Compound  Space group  Case  Theory  Remark  Result  experimental value
TlOsCl6  No. 166  neutral vacancy on the Tl sublattice, 32 atoms per supercell, pure elements as reference  PET-OMat-S (machine-learned potential)  doubtful: it relaxed to a cell whose proportions differ from the given one's by over 8%  formation energy 2.36 eV  -
PdAgTl2Cl6  I4/m  In substituting for Tl, 1 in 6  DFT-r2SCAN  -  lattice constant a 7.052 Å; lattice constant c 10.05 Å; mean distance from the doped site to its 12 nearest neighbours 3.536 Å; change in volume per atom -0.169 %  -
Zn4NiRh3  No. 123  Pd atom occupying a Ni lattice site, 1/4 substitution  PET-OMat-S (machine-learned potential)  -  substitution energy -0.59 eV  -
zinc-blende ZnO  -  Ru atom occupying a Zn lattice site, 1/16 substitution  DFT-HSE06  doubtful: the moment doesn't fit the electron count, so bands are partly filled on this k-mesh  computed widest gap near the Fermi level 1.325 eV; computed gap between filled and empty levels 0.000 eV; net spin moment of the cell 4.25 μB; largest spin moment on one atom 3.269 μB  undoped ZnO (zinc blende, F-43m): band gap = 3.27 eV
TaSn3S7Se  P3m1  neutral Se-on-Sn antisite (site 3 of 3), 36-atom cell, from the pure elements  rev-vdW-DF2  doubtful: it includes the strain energy of another functional's geometry  formation energy 1.59 eV  -
(110)-oriented Cu9Ag surface  No. 123  5.5 Å slab  DFT-HSE06  -  computed band gap 0.00 eV  -
PtHfSe2Te2  -  2D sheet  DFT-PBEsol  doubtful  electron affinity 4.62 eV  -
Mg3Ta6O11  P-3m1  P substituting for O (next to 4 Ta), 1 in 22  DFT-HSE06  -  computed widest gap near the Fermi level 0.519 eV; computed gap between filled and empty levels 0.000 eV  -
AlZn4Sr2Ge3  No. 115  neutral vacancy on the Ge sublattice (4-fold site), 30-atom supercell  DFT-r2SCAN  -  density of states within about 0.4 eV of the Fermi level 0.238 states/eV per atom  -
Al3PAsSb  No. 1  Ge atom occupying an Al lattice site (site 6 of 6), 1/24 substitution  DFT-HSE06  -  computed widest gap near the Fermi level 1.285 eV; computed gap between filled and empty levels 0.000 eV  -
Al8LaMg3  No. 143  neutral vacancy on the Al sublattice (site 1 of 4), 36-atom supercell  DFT-PBEsol  -  density of states within about 0.4 eV of the Fermi level 0.452 states/eV per atom  -
(11-20)-oriented GaNiLa surface  No. 194  6.4 Å slab  DFT-HSE06  -  density of states within about 0.2 eV of the Fermi level 0.838 states/eV per atom  -
platinous sulfide (PtS)  No. 84  Ca atom occupying a Pt lattice site (site 3 of 3), doped with 12.5% calcium  DFT-HSE06  -  computed widest gap near the Fermi level 1.605 eV; computed gap between filled and empty levels 1.605 eV  undoped PtS (P42/mmc): band gap = 1.4 eV (powder, diffuse reflectance)
(001)-oriented scheelite-type dysprosium orthovanadate surface  -  5.6 Å slab  SCAN+rVV10  -  magnetic moment 0.83 μB per atom  -
(100)-oriented CuAg8 surface  No. 2  9.4 Å slab  DFT-r2SCAN  -  density of states within about 0.2 eV of the Fermi level 0.264 states/eV per atom  -
Ga2Al3P5  C2  (100) surface, 12.9 Å film  PBEsol+D3(BJ)  -  electron affinity 4.48 eV  -
Ni3RuY4  No. 123  neutral vacancy on the Y sublattice (next to 4 Ni and 4 Ru), 32-atom supercell  DFT-HSE06  -  density of states within about 0.4 eV of the Fermi level 0.492 states/eV per atom  -
Nb6NiCu  I4/mmm  (100) surface, 9.3 Å film  DFT-r2SCAN  -  surface energy 2.20 J/m²  -
(111)-oriented OsBa2H6 surface  No. 225  18.4 Å slab  N12-SX  -  ionization energy 3.02 eV  -
Ca2AgZn4Ge3  P-4m2  -  DFT-HSE06  -  density of states within about 0.4 eV of the Fermi level 0.210 states/eV per atom  -
(100)-oriented NiPt5GeSi2 surface  No. 119  3.9 Å slab  DFT-HSE06  -  computed band gap 0.00 eV  -
anhydrous calcium sulfate (CaSO4)  No. 88  In atom occupying a Ca lattice site, 1/8 substitution  DFT (LDA)  doubtful: it includes the strain energy of another functional's geometry  substitution energy 6.29 eV  -
BaCa2ZnSe4  Cmcm  neutral Zn vacancy, 32-atom cell  DFT-r2SCAN  -  mean outward shift of the defect site's first shell of neighbours 0.045 Å; largest shift of a host atom 0.151 Å  -
Sc2CF2  No. 166  2D sheet, 2-layer-thick film  vdW-DF3-opt1  -  electron affinity 4.26 eV  -